Simulation summary

Formula	Space group	experiment	Functional	Remark	Result
Bi3AsTe3	P21/m	-	HSE06+D3	-	theoretical minimum direct band gap 0.38 eV; theoretical SOC-corrected band gap 0.00 eV; ρ$_{calc}$ 8.30 g/cm^3; energy relative to the most stable decomposition products 88 meV per atom
La$_3$MgAlS$_7$	P6$_3$	-	hybrid DFT (HSE06)	-	theoretical minimum direct band gap 3.65 eV; theoretical SOC-corrected band gap 3.31 eV; ρ$_{calc}$ 4.16 g/cm^3; energy relative to the most stable decomposition products -12 meV per atom
ZrGe$_2$O$_6$	P4$_2$/mnm	-	hybrid DFT (HSE06)	-	theoretical minimum direct band gap 4.45 eV
BiRu$_2$O$_6$	P-31m	-	hybrid DFT (HSE06)	-	theoretical minimum direct band gap 0.80 eV; ρ$_{calc}$ 7.38 g/cm^3; energy relative to the most stable decomposition products 32 meV per atom
Zn$_3$In$_2$O$_6$	P1	Zn3In2O6 (lamellar, wurtzite-type ZnO slabs interspersed with InO3 lamella, R-3m): band gap = 2.6 eV	hybrid DFT (HSE06)	-	theoretical minimum direct band gap 2.43 eV; theoretical SOC-corrected band gap 2.41 eV
Ca$_3$PbTi$_4$O$_{12}$	Pm	-	DFT (r2SCAN)	-	theoretical minimum direct band gap 2.21 eV
Ca$_3$Al$_2$As$_4$	C2/c	-	hybrid DFT (HSE06)	-	theoretical minimum direct band gap 1.69 eV; theoretical SOC-corrected band gap 1.66 eV
Bi$_3$PtGe$_6$O$_{18}$	P1	-	hybrid DFT (HSE06)	-	theoretical minimum direct band gap 2.96 eV
TlGeF$_3$	P1	-	hybrid DFT (HSE06)	-	theoretical minimum direct band gap 4.31 eV
sulvanite Cu3NbTe4	P-43m	-	hybrid DFT (HSE06)	-	theoretical minimum direct band gap 2.01 eV
Mg3MoO6	R-3	-	hybrid DFT (HSE06)	-	theoretical minimum direct band gap 3.94 eV
CO$_2$	Cmce	-	hybrid DFT (HSE06)	-	theoretical minimum direct band gap 9.05 eV
BiInS$_3$	Pnma	BiInS3 (Pnma): band gap = 1.3 eV (film, 500 nm, optical absorption)	HSE06+D3	-	theoretical minimum direct band gap 2.34 eV; theoretical SOC-corrected band gap 1.79 eV; ρ$_{calc}$ 6.11 g/cm^3; energy relative to the most stable decomposition products -2 meV per atom
ZnIn$_2$SnP$_4$	I-42m	-	DFT (r2SCAN)	-	theoretical minimum direct band gap 1.07 eV
Ag$_2$In$_2$Te$_3$S	C2	-	r2SCAN+rVV10	-	theoretical minimum direct band gap 0.60 eV
Ba3Ge2B6O16	P-1	-	hybrid DFT (HSE06)	-	theoretical minimum direct band gap 6.40 eV
stannite CuZn2GaSe4	I-42m	-	hybrid DFT (HSE06)	-	theoretical minimum direct band gap 1.86 eV
CsGaS2-mC16	C2/c	-	hybrid DFT (HSE06)	-	theoretical minimum direct band gap 4.30 eV; theoretical SOC-corrected band gap 4.29 eV
Dy$_2$FeAsO$_7$	Imma	-	r2SCAN+U	4f levels left out	theoretical minimum direct band gap 2.57 eV; theoretical SOC-corrected band gap 2.29 eV
Al$_2$CO	R-3m	-	hybrid DFT (HSE06)	-	theoretical minimum direct band gap 1.76 eV
BiAsTe$_3$	P2$_1$/m	-	hybrid DFT (HSE06)	-	theoretical minimum direct band gap 1.13 eV
rock salt ScN	Fm-3m	smallest direct gap = 2.1 eV (rock-salt)	hybrid DFT (HSE06)	-	theoretical minimum direct band gap 2.00 eV
NaBiGeTe3	P3m1	-	hybrid DFT (HSE06)	-	theoretical minimum direct band gap 1.52 eV; theoretical SOC-corrected band gap 0.38 eV
K$_3$Ca$_2$BiO$_6$	C2/m	-	hybrid DFT (HSE06)	-	theoretical minimum direct band gap 3.47 eV